Simulation summary

Formula & Symmetry & Case & Theory & Result & experiment \\
\hline
LiScF4 & I41/a & (001) surface, 10.0 Å film & DFT (LDA) & conduction band minimum below the vacuum level 3.4 eV & - \\
Mn2Ba2As2O & C2/m, No. 12 & - & MS0 & largest local spin magnetic moment μ_spin 4.101 μB & - \\
ScRbTe2 & P63/mmc, No. 194 & (11-20) facet, 8.5-Å-thick slab & HISS+SOC & conduction band minimum below the vacuum level 2.5 eV & - \\
Sn2Ni4CaSr & P-6m2, No. 187 & - & DFT-HSE06 & B0 67 GPa & - \\
LuSbI6 & C2 & sheet, 2 layers & HISS & conduction band minimum below the vacuum level 3.4 eV & - \\
GaCuTe2 & P3m1, No. 156 & (11-20) facet, 8.5-Å-thick slab & DFT-r2SCAN & γ_surf 0.2 J m-2 & - \\
IrThSi3 & I4mm, No. 107 & with -2% equibiaxial strain parallel to (001) in the ordered crystal's frame & DFT-PBEsol & lattice parameter along the a axis 4.152 Å; lattice parameter c 9.839 Å & - \\
In2Sc6O & Fm-3m, No. 225 & neutral V_O center, 36-atom supercell & DFT-r2SCAN & mean radial displacement of the defect's first coordination shell (positive outward) 0.015 Å; largest host-atom relaxation distance 0.015 Å & - \\
MoWS4 & Cm, No. 8 & - & HSE06@PBE & calculated largest energy gap near the Fermi level 1.426 eV; calculated gap between the highest occupied and lowest unoccupied levels 1.426 eV & MoWS4 (alloy, P63/mmc): band gap 1.4 eV (photoluminescence at ambient conditions) \\
CuSr2Ba & R3m, No. 160 & La_Sr center (site 2 of 2), site fraction 1/14 & DFT-r2SCAN & density of states N(E) averaged over approximately EF ± 0.4 eV 1.043 states/eV per atom & - \\
BiIn2Se4 & Imma, No. 74 & - & DFT-r2SCAN & lattice parameter along the a axis 8.271 Å; unit-cell parameter b 8.453 Å; lattice parameter c 11.85 Å & - \\
Pt2Ca3Ge3 & P21/m, No. 11 & neutral C_i center, relative to the pure elements, supercell of 32 atoms & PET-OMat-S (machine-learned potential) & ΔEf 2.4 eV & - \\
MgZn2-type Na2K & - & (10-10) facet, 6.3-Å-thick slab & DFT-HSE06 & work function 2.5 eV & - \\
MoTi3C3 & Cmcm, No. 63 & (001) facet, 4.3-Å-thick slab & DFT-r2SCAN & work function 3.8 eV & - \\
AlGa3N3P & Pm, No. 6 & neutral V_Ga center (site 1 of 3), relative to the pure elements, supercell of 32 atoms & DFT-r2SCAN & ΔEf 4.2 eV & - \\
Cu3Co3Fe2 & P-4m2, No. 115 & - & DFT-PBEsol & lattice parameter along the a axis 3.556 Å; lattice parameter c 6.930 Å & - \\
AgSbTe2 & Fd-3m, No. 227 & - & DFT-HSE06 & calculated energy band gap 0.0 eV & AgSbTe2 (rocksalt, Fm-3m): band gap 0.01 eV \\
WMgO4 & I41/a, No. 88 & - & MACE-MPA-0 (machine-learned potential) & maximum zone-centre phonon frequency ω_max of the modelled cell 833.7 cm⁻¹ & - \\
SrPo & Fm-3m, No. 225 & (001) facet, 10.1-Å-thick slab & v2-sregTM & calculated energy band gap 1.9 eV & - \\
AlCu5Ni2 & Pbam, No. 55 & neutral V_Ni center, 32-atom supercell & DFT-PBEsol & density of states N(E) averaged over approximately EF ± 0.4 eV 0.359 states/eV per atom & - \\
V2SrO6 & C2/m, No. 12 & (110) facet, 13.4-Å-thick slab & DFT-PBEsol & conduction band minimum below the vacuum level 4.2 eV & - \\
Pt3In8Ga & Pm-3m & Ni substituting for Pt, 1 in 6 & r²SCAN+rVV10 & substitution energy 1.3 eV & - \\
RaI3Br & P1, No. 1 & - & DFT-PBEsol & reciprocal of the direction-averaged inverse hole effective mass 2.213 m_0 & - \\
Al5NiRu4 & P4/mmm, No. 123 & - & DFT-PBEsol & volume 13 Å³ per atom & - \\